First-principles data

Q: What does SOGGA11 give for rhombohedral intermetallic Ru2IrCo2 (R3m)?
A: The density of states within about 0.4 eV of the Fermi energy is 1.394 states/eV per atom, the DOS spin polarization near EF is -4.62 % and the largest local magnetic moment (spin contribution) is 0.986 μ_B.

Q: What does PBEsol give for monoclinic Sc6Fe3Zn3BC2 (C2/m)?
A: The density of states within about 0.4 eV of the Fermi energy is 0.494 states/eV per atom and the ΔH_mix relative to Sc2FeZnC (P4/mmm) and Sc2FeZnB (P4/mmm) is -3.783 meV per atom.

Task: estimate the r2SCAN+SOC result for niobium incorporated on the tantalum sublattice in hexagonal intermetallic Ta2RhAl3 (P63/mmc) (sublattice concentration 1/12).
Answer: density of states within about 0.4 eV of the Fermi energy 0.553 states/eV per atom

Q: What does SCAN+rVV10 give for cadmium incorporated on the indium sublattice in hexagonal indium vanadium selenide (InVSe2) (P-6m2) (sublattice concentration 1/9)?
A: The density of states within about 0.4 eV of the Fermi energy is 0.549 states/eV per atom.

Task: estimate the r2SCAN+D3(BJ) result for trigonal Sn6Ge5Si (P3m1).
Answer: density of states within about 0.4 eV of the Fermi energy 0.137 states/eV per atom

Task: estimate the PBEsol result for manganese incorporated on the chromium sublattice in monoclinic scandium chromium carbide (Sc2CrC2) (C2/m) (sublattice concentration 1/6).
Answer: density of states within about 0.4 eV of the Fermi energy 0.599 states/eV per atom

Task: estimate the SCAN result for hexagonal intermetallic PdCd3 (P63/mmc).
Answer: density of states within about 0.4 eV of the Fermi energy 0.357 states/eV per atom

Task: estimate the PBEsol result for a neutral gold vacancy (next to 8 Au and 4 Cu) in tetragonal intermetallic Au4Cu (I4/mmm) (25 atoms per supercell).
Answer: density of states within about 0.4 eV of the Fermi energy 0.275 states/eV per atom

Task: estimate the r2SCAN result for zirconium incorporated on the hafnium sublattice (site 1 of 3) in tetragonal intermetallic Hf5Fe4Al (P4/mmm) (sublattice concentration 1/20).
Answer: density of states within about 0.4 eV of the Fermi energy 0.458 states/eV per atom, DOS spin polarization near EF 37.26 %, total magnetic moment per cell 5.008 μ_B and largest local magnetic moment (spin contribution) 1.253 μ_B

Q: What does r2SCAN give for monoclinic Hf7TiZn2Ge2C4 (Cm) (near configuration)?
A: The density of states within about 0.4 eV of the Fermi energy is 0.397 states/eV per atom and the defect–defect interaction energy (negative if attractive) is 0.011 eV.

Task: estimate the HSE03 result for monoclinic hafnium niobium sulfide (Hf4NbS10) (C2/m).
Answer: density of states within about 0.4 eV of the Fermi energy 0.220 states/eV per atom

Task: estimate the MS0 result for A15 Ta3Sn.
Answer: density of states within about 0.4 eV of the Fermi energy 0.964 states/eV per atom

Q: What does PBEsol give for Ga substituting for Co in MnCoPtZn (F-43m) (1 in 8)?
A: The density of states within about 0.4 eV of the Fermi energy is 0.565 states/eV per atom, the DOS spin polarization near EF is 22.16 % and the largest local magnetic moment (spin contribution) is 3.184 μ_B.

Q: What does r2SCAN give for Cu substituting for Rh in RhCo4Al5 (P4/mmm) (1 in 4)?
A: The density of states within about 0.4 eV of the Fermi energy is 0.449 states/eV per atom.

Task: estimate the LDA result for tetragonal intermetallic BaAgGa6 (P4/mmm) (remark: doubtful: the average over energy may be far from the value at the Fermi level itself, and can even change the other way).
Answer: density of states within about 0.4 eV of the Fermi energy 0.307 states/eV per atom

Task: estimate the PBEsol result for monoclinic intermetallic AuCu6In2 (C2/m).
Answer: density of states within about 0.4 eV of the Fermi energy 0.299 states/eV per atom and largest normal-mode wavenumber at the simulation cell's Brillouin-zone center 202.0 cm^-1

Q: What does optB88-vdW give for W (Im-3m)?
A: The density of states within about 0.4 eV of the Fermi energy is 0.484 states/eV per atom.

Task: estimate the PBEsol result for titanium incorporated on the zirconium sublattice in rhombohedral yttrium zirconium oxide (Y3ZrO) (R-3m) (sublattice concentration 1/7).
Answer: density of states within about 0.4 eV of the Fermi energy 1.088 states/eV per atom, DOS spin polarization near EF 1.19 %, total magnetic moment per cell 1.668 μ_B and largest local magnetic moment (spin contribution) 1.429 μ_B

Q: What does SCAN+rVV10 give for NbSn2PtTe7Se (Pm)?
A: The density of states within about 0.4 eV of the Fermi energy is 0.477 states/eV per atom.

Q: What does r2SCAN give for tantalum incorporated on the iron sublattice (next to 4 Fe and 4 Si) in gupeiite (triiron silicide) (sublattice concentration 1/24)?
A: The density of states within about 0.4 eV of the Fermi energy is 0.693 states/eV per atom, the DOS spin polarization near EF is -41.47 %, the total magnetic moment per cell is 50.2 μ_B and the largest local magnetic moment (spin contribution) is 2.756 μ_B.

Task: estimate the PBEsol result for iron incorporated on the rhodium sublattice in tetragonal intermetallic NbRhCo2 (P4/mmm) (sublattice concentration 1/8) (remark: doubtful: the cells may differ in a second way, such as a distortion that only some of them made, so their differences needn't come from the stated change).
Answer: density of states within about 0.4 eV of the Fermi energy 0.953 states/eV per atom

Task: estimate the PBEsol result for tin incorporated on the bismuth sublattice (site 2 of 2) in monoclinic iridium bismuth oxide (IrBi2O6) (Pc) (25% Sn-doped).
Answer: density of states within about 0.4 eV of the Fermi energy 0.419 states/eV per atom

Q: What does r2SCAN give for neutral sulfur on the copper site in orthorhombic magnesium copper tin sulfide (MgCuSnS4) (Imma) (28 atoms per supercell) (remark: doubtful: the cell, or its vacuum, may be too small for this result)?
A: The density of states within about 0.4 eV of the Fermi energy is 0.417 states/eV per atom.

Q: What does TM give for cubic Fe12Si3Ge (Pm-3m)?
A: The density of states within about 0.4 eV of the Fermi energy is 0.857 states/eV per atom, the DOS spin polarization near EF is 10.20 % and the largest local magnetic moment (spin contribution) is 2.512 μ_B.

Task: estimate the MS0 result for tetragonal intermetallic V3W (P4/mmm).
Answer: density of states within about 0.4 eV of the Fermi energy 1.345 states/eV per atom

Q: What does AM05 give for platinum incorporated on the gold sublattice in L12 Au3Cu (sublattice concentration 1/24)?
A: The density of states within about 0.4 eV of the Fermi energy is 0.287 states/eV per atom.

Q: What does PBEsol give for In substituting for Pt in L10 CoPt (P4/mmm) (6.25% In)?
A: The density of states within about 0.4 eV of the Fermi energy is 1.184 states/eV per atom, the DOS spin polarization near EF is -57.20 %, the total magnetic moment per cell is 34.27 μ_B and the largest local magnetic moment (spin contribution) is 1.848 μ_B.

Task: estimate the mBEEF result for hexagonal magnesium silicide (Mg9Si5) (P63/m) (remark: doubtful: the average over energy may be far from the value at the Fermi level itself, and can even change the other way).
Answer: density of states within about 0.4 eV of the Fermi energy 0.051 states/eV per atom

Q: What does AM05 give for phosphorus incorporated on the nitrogen sublattice in hexagonal magnesium titanium indium nitride (MgTi4InN2) (P-6m2) (sublattice concentration 1/8)?
A: The density of states within about 0.4 eV of the Fermi energy is 0.587 states/eV per atom.

Q: What does optB88-vdW give for calcium incorporated on the strontium sublattice in tetragonal SrCuO2 (sublattice concentration 1/8)?
A: The density of states within about 0.4 eV of the Fermi energy is 0.195 states/eV per atom.

Q: What does MGGAC give for CsCl-type uranium antimonide?
A: The density of states within about 0.4 eV of the Fermi energy is 1.127 states/eV per atom, the DOS spin polarization near EF is 77.30 % and the largest local magnetic moment (spin contribution) is 2.858 μ_B.
In experiments on USb (Fm-3m), the ordered moment is 2.85 μB (for U).

Q: What does rev-vdW-DF2 give for trigonal intermetallic Ta3NbW8 (P3m1)?
A: The density of states within about 0.4 eV of the Fermi energy is 0.501 states/eV per atom.